| Compound | Space group | System | Functional | Cell volume per atom [A^3/atom] | experimental value |
|---|---|---|---|---|---|
| Li2Au2La | I4/mmm | - | PBEsol+D3(BJ) | 19.4 | - |
| CuLa | P6_3/mmc | - | DFT-PBEsol | 24.0 | - |
| Bi4SSeTe4 | R3m | under uniaxial strain of -1% in the [11-20] direction | rev-vdW-DF2 | 32.0 | - |
| Al2PAs | R-3m | - | DFT-r2SCAN | 22.4 | - |
| Cd4BeS5 | I-4 | - | PET-MAD-S 1.6+D3(BJ) (machine-learned potential) | 22.2 | - |
| A15 AuTa3 | - | (111) biaxial strain, ε = -1% | DFT-PBEsol | 17.2 | unstrained AuTa3 (Pm-3n): volume 17.78 Å³/atom (diffraction) |
| SnPb5S3Te3 | P3m1 | under uniaxial strain of +1.2% in the [0001] direction | PET-OMAD-S (machine-learned potential) | 29.1 | - |
| L12 Sn3La | Pm-3m | - | AM05 | 26.9 | volume 27.34 Å³/atom (diffraction) |